Calculated properties

With PBE+D3(BJ), we obtain for PbSnAs2 (space group R3m) a volume of 34 Å³ per atom.
With PBE, we obtain for Ge2NiPd (space group Pmc2_1, No. 26) a volume of 15 Å³ per atom.
With PBE, we obtain for Ge2PbSe3 (space group P-3m1, No. 164) an energy of formation of -0.3 eV per atom.
With PBEsol, we obtain for barium (Ba) (space group I4/mmm, No. 139) a resistivity times mean free path, ρλ (along c) of 22.78 10⁻¹⁶ Ω m² and an energy relative to the bcc structure of -1.00 meV/atom.
With PBEsol, we obtain for CuHgO2 (space group P3m1, No. 156) a density of states within about 0.2 eV of the Fermi level of 0.786 states/eV per atom, a mean Fermi velocity of 1.933 10⁵ m/s, an elastic constant C11 of 124.5 GPa, an elastic constant C12 of 109.3 GPa, an elastic constant C13 of 134.1 GPa and an elastic constant C33 of 267.0 GPa.
Calculations on ytterbium (Yb) (space group P6_3/mmc, No. 194) with r2SCAN+D3(BJ) yield a volume of 39 Å³ per atom. In the lab, Yb (Fm-3m) shows a volume of 41.28 Å³/atom (diffraction).
With AM05, we obtain for MnFeAs (space group P-62m) a net moment of 1.5 μB per atom.
Calculations on CsCl-type cesium iodide (space group Pm-3m, No. 221) with MS2 yield a calculated band gap of 4.6 eV. Experimentally, it has a band gap of 6.4 eV (B2 (CsCl type), at zero pressure).